{"formula": "CoPd", "sg": "R-3m", "case": "+1.5% uniaxial strain along [0001]", "xc": "GGA-PBE", "length of lattice vector a [Å]": 2.671, "unit-cell edge length c [Å]": 13.08, "calculated density [g cm⁻³]": 10.19, "average nearest-neighbor distance [Å]": 2.671, "smallest first-neighbour distance of cobalt [Å]": 2.671, "d_max from Co to its first coordination shell [Å]": 2.671}
{"formula": "MgGdGe2", "sg": "I41/amd", "xc": "PBE+U", "length of lattice vector a [Å]": 4.241, "unit-cell edge length c [Å]": 38.78}
{"formula": "Cu2O", "sg": "Pn-3m", "xc": "GGA-PBE", "length of lattice vector a [Å]": 4.322, "calculated density [g cm⁻³]": 5.888, "average nearest-neighbor distance [Å]": 1.871, "smallest first-neighbour distance of oxygen [Å]": 1.871, "d_max from O to its first coordination shell [Å]": 1.871, "measured": "a = 4.27 Å (cuprite), density 6 g/cm³ (293 to 298 K)"}
{"formula": "Hf3NbO8", "sg": "P-4m2", "case": "-1.6% biaxial strain in the (110) plane", "xc": "r²SCAN", "length of lattice vector a [Å]": 3.544, "unit-cell edge length c [Å]": 10.11, "calculated density [g cm⁻³]": 9.895, "average nearest-neighbor distance [Å]": 2.047, "smallest first-neighbour distance of niobium [Å]": 2.034, "d_max from Nb to its first coordination shell [Å]": 2.034}
{"formula": "Zr2TiSnS8", "sg": "C2/m", "case": "+2.4% biaxial strain in the (100) plane", "xc": "GGA-PBE", "length of lattice vector a [Å]": 12.33, "length of lattice vector b [Å]": 7.582, "unit-cell edge length c [Å]": 7.461, "calculated density [g cm⁻³]": 3.500, "average nearest-neighbor distance [Å]": 2.516, "smallest first-neighbour distance of titanium [Å]": 2.467}
{"formula": "HfMoN2", "sg": "P-6m2", "case": "+2.4% biaxial strain in the (11-20) plane", "xc": "GGA-PBE", "length of lattice vector a [Å]": 3.025, "unit-cell edge length c [Å]": 11.76, "calculated density [g cm⁻³]": 11.00, "average nearest-neighbor distance [Å]": 2.258, "smallest first-neighbour distance of hafnium [Å]": 2.289, "d_max from Hf to its first coordination shell [Å]": 2.308}
{"formula": "CoPdSi2", "sg": "P21", "case": "+1.5% uniaxial strain along [010]", "xc": "GGA-PBEsol", "length of lattice vector a [Å]": 4.569, "length of lattice vector b [Å]": 4.681, "unit-cell edge length c [Å]": 4.575, "calculated density [g cm⁻³]": 7.523, "average nearest-neighbor distance [Å]": 2.379, "smallest first-neighbour distance of silicon [Å]": 2.351}
{"formula": "ordered FeS0.5Te0.5", "case": "nanosheet", "xc": "GGA-PBEsol", "remark": "doubtful", "length of lattice vector a [Å]": 3.654, "length of lattice vector b [Å]": 7.248, "average nearest-neighbor distance [Å]": 2.201, "vertical distance between the top and bottom atoms [Å]": 3.242, "smallest first-neighbour distance of sulfur [Å]": 2.114, "d_max from S to its first coordination shell [Å]": 2.157}
{"formula": "Li2MgMn3O8", "sg": "R-3m", "case": "-1.6% biaxial strain in the (0001) plane", "xc": "GGA-PBE", "length of lattice vector a [Å]": 5.683, "unit-cell edge length c [Å]": 14.79, "calculated density [g cm⁻³]": 3.987, "average nearest-neighbor distance [Å]": 1.916, "smallest first-neighbour distance of magnesium [Å]": 2.059, "d_max from Mg to its first coordination shell [Å]": 2.059}
{"formula": "ordered In0.75Ga0.25S", "sg": "I422", "case": "at 0.5 GPa", "xc": "r²SCAN", "length of lattice vector a [Å]": 7.676, "unit-cell edge length c [Å]": 6.558, "calculated density [g cm⁻³]": 4.662, "average nearest-neighbor distance [Å]": 2.687}
{"formula": "Ga4AlPAs4", "sg": "R3m", "case": "+1% biaxial strain in the (0001) plane", "xc": "GGA-PBEsol", "length of lattice vector a [Å]": 4.014, "unit-cell edge length c [Å]": 48.45, "calculated density [g cm⁻³]": 4.691, "average nearest-neighbor distance [Å]": 2.432, "smallest first-neighbour distance of phosphorus [Å]": 2.360, "d_max from P to its first coordination shell [Å]": 2.426}
{"formula": "Ba2ZrTiO6", "sg": "P4/mmm", "xc": "GGA-PBEsol", "length of lattice vector a [Å]": 4.094, "unit-cell edge length c [Å]": 8.117, "calculated density [g cm⁻³]": 6.223, "average nearest-neighbor distance [Å]": 2.168, "closest interatomic contact involving titanium [Å]": 1.933}
{"formula": "ZrTi3Si3Ge", "sg": "Pm", "case": "+1.5% biaxial strain in the (010) plane", "xc": "GGA-PBEsol", "length of lattice vector a [Å]": 5.154, "length of lattice vector b [Å]": 3.643, "unit-cell edge length c [Å]": 6.739, "calculated density [g cm⁻³]": 5.141, "average nearest-neighbor distance [Å]": 2.531, "smallest first-neighbour distance of silicon [Å]": 2.406}
{"formula": "CaPbF4", "sg": "P4/nmm", "xc": "PBE+D3(BJ)", "length of lattice vector a [Å]": 4.446, "unit-cell edge length c [Å]": 9.664, "calculated density [g cm⁻³]": 5.621, "average nearest-neighbor distance [Å]": 2.291}
{"formula": "W2Mo2S7Se", "sg": "Pm", "xc": "PBE+D3(BJ)", "length of lattice vector a [Å]": 5.490, "length of lattice vector b [Å]": 3.170, "unit-cell edge length c [Å]": 12.27, "calculated density [g cm⁻³]": 6.789, "average nearest-neighbor distance [Å]": 2.412, "β (conventional cell) [deg]": 98.54}
{"formula": "cupric selenide (CuSe)", "sg": "F-43m", "xc": "GGA-PBEsol", "length of lattice vector a [Å]": 5.415, "calculated density [g cm⁻³]": 5.962, "average nearest-neighbor distance [Å]": 2.345, "measured": "CuSe (P63/mmc): density 5.99 g/cm³ (298 K)"}
{"formula": "Au4Pb2P3Sb", "sg": "Cm", "case": "-1% uniaxial strain along [100]", "xc": "GGA-PBEsol", "length of lattice vector a [Å]": 11.50, "length of lattice vector b [Å]": 3.380, "unit-cell edge length c [Å]": 11.69, "calculated density [g cm⁻³]": 10.37, "average nearest-neighbor distance [Å]": 2.426, "smallest first-neighbour distance of gold [Å]": 2.280}
{"formula": "GaB5As6", "sg": "Pmm2", "case": "-3% uniaxial strain along [001]", "xc": "r²SCAN", "length of lattice vector a [Å]": 3.494, "length of lattice vector b [Å]": 10.59, "unit-cell edge length c [Å]": 4.795, "calculated density [g cm⁻³]": 5.367, "average nearest-neighbor distance [Å]": 2.094, "smallest first-neighbour distance of arsenic [Å]": 2.045}
{"formula": "Al3P2As", "sg": "Imm2", "case": "-0.75% uniaxial strain along [001]", "xc": "GGA-PBEsol", "length of lattice vector a [Å]": 3.928, "length of lattice vector b [Å]": 11.78, "unit-cell edge length c [Å]": 5.496, "calculated density [g cm⁻³]": 2.844, "average nearest-neighbor distance [Å]": 2.380, "smallest first-neighbour distance of phosphorus [Å]": 2.368}
{"formula": "orthorhombic indium orthovanadate", "xc": "LDA", "length of lattice vector a [Å]": 5.685, "length of lattice vector b [Å]": 8.402, "unit-cell edge length c [Å]": 6.561, "calculated density [g cm⁻³]": 4.869, "average nearest-neighbor distance [Å]": 1.763, "measured": "a = 5.733, b = 8.501, c = 6.559 Å (powder XRD, on the paper's own axes); InVO4 (phase not stated): density 4.61 g/cm³ (crystalline phase)"}
{"formula": "ScGa2AlN4", "sg": "P-42m", "case": "+1% biaxial strain in the (001) plane", "xc": "GGA-PBEsol", "length of lattice vector a [Å]": 4.625, "unit-cell edge length c [Å]": 4.457, "calculated density [g cm⁻³]": 4.657, "average nearest-neighbor distance [Å]": 1.946, "smallest first-neighbour distance of nitrogen [Å]": 1.912, "d_max from N to its first coordination shell [Å]": 2.059}
{"formula": "vacancy-ordered double perovskite cesium hexachloroplatinate(IV)", "xc": "GGA-PBEsol", "length of lattice vector a [Å]": 10.20, "calculated density [g cm⁻³]": 4.221, "average nearest-neighbor distance [Å]": 2.609, "smallest first-neighbour distance of platinum [Å]": 2.323, "d_max from Pt to its first coordination shell [Å]": 2.323, "measured": "a = 10.215 Å (cubic), density 4.197 g/cm³"}
{"formula": "hedenbergite (CaFeSi2O6)", "xc": "GGA-PBEsol", "length of lattice vector a [Å]": 9.934, "length of lattice vector b [Å]": 8.835, "unit-cell edge length c [Å]": 5.179, "calculated density [g cm⁻³]": 3.733, "average nearest-neighbor distance [Å]": 1.738, "β (conventional cell) [deg]": 103.8, "measured": "a = 9.851, b = 9.021, c = 5.252 Å (powder XRD, on the paper's own axes), density 3.64 g/cm³ (hedenbergite, calculated from X-ray cell)"}
{"formula": "Sc2Ta2GaAs", "sg": "F222", "case": "-1.6% biaxial strain in the (010) plane", "xc": "GGA-PBE", "length of lattice vector a [Å]": 5.197, "length of lattice vector b [Å]": 9.017, "unit-cell edge length c [Å]": 9.164, "calculated density [g cm⁻³]": 9.225, "average nearest-neighbor distance [Å]": 2.705, "smallest first-neighbour distance of arsenic [Å]": 2.599}
{"formula": "Mg8Ni4C", "sg": "Fd-3m", "xc": "GGA-PBE", "length of lattice vector a [Å]": 11.88}
{"formula": "ordered InSe0.75S0.25", "sg": "P3m1", "xc": "PBE+D3(BJ)", "length of lattice vector a [Å]": 4.000, "unit-cell edge length c [Å]": 16.42, "calculated density [g cm⁻³]": 5.314, "average nearest-neighbor distance [Å]": 2.630}
{"formula": "WGeSi", "sg": "Cm", "xc": "LDA", "length of lattice vector a [Å]": 12.16, "length of lattice vector b [Å]": 4.586, "unit-cell edge length c [Å]": 4.591, "calculated density [g cm⁻³]": 11.28, "average nearest-neighbor distance [Å]": 2.597, "β (conventional cell) [deg]": 101.0}
{"formula": "Er2Ni12P7", "sg": "P-6", "xc": "GGA-PBE", "length of lattice vector a [Å]": 9.012, "unit-cell edge length c [Å]": 3.670}
{"formula": "WReS4", "sg": "P-6m2", "xc": "rev-vdW-DF2", "length of lattice vector a [Å]": 3.182, "unit-cell edge length c [Å]": 12.21, "calculated density [g cm⁻³]": 7.731, "average nearest-neighbor distance [Å]": 2.411, "smallest first-neighbour distance of tungsten [Å]": 2.420, "d_max from W to its first coordination shell [Å]": 2.420}
{"formula": "ZrSiC2", "sg": "R3m", "case": "+1.5% uniaxial strain along [0001]", "xc": "r²SCAN", "length of lattice vector a [Å]": 3.296, "unit-cell edge length c [Å]": 17.15, "calculated density [g cm⁻³]": 4.423, "average nearest-neighbor distance [Å]": 1.983, "smallest first-neighbour distance of zirconium [Å]": 2.122, "d_max from Zr to its first coordination shell [Å]": 2.285}
{"formula": "Nd2Zn3Tl3", "sg": "Pmmm", "case": "-1.6% biaxial strain in the (010) plane", "xc": "GGA-PBE", "length of lattice vector a [Å]": 4.445, "length of lattice vector b [Å]": 4.789, "unit-cell edge length c [Å]": 9.239, "calculated density [g cm⁻³]": 9.269, "average nearest-neighbor distance [Å]": 3.181, "smallest first-neighbour distance of zinc [Å]": 3.153}
{"formula": "cubic palladium diselenide", "xc": "rVV10", "length of lattice vector a [Å]": 6.336, "calculated density [g cm⁻³]": 6.903, "average nearest-neighbor distance [Å]": 2.527, "smallest first-neighbour distance of selenium [Å]": 2.464, "d_max from Se to its first coordination shell [Å]": 2.655, "measured": "PdSe2 (distorted pyrite-type orthorhombic, Pbca): density 6.77 g/cm³"}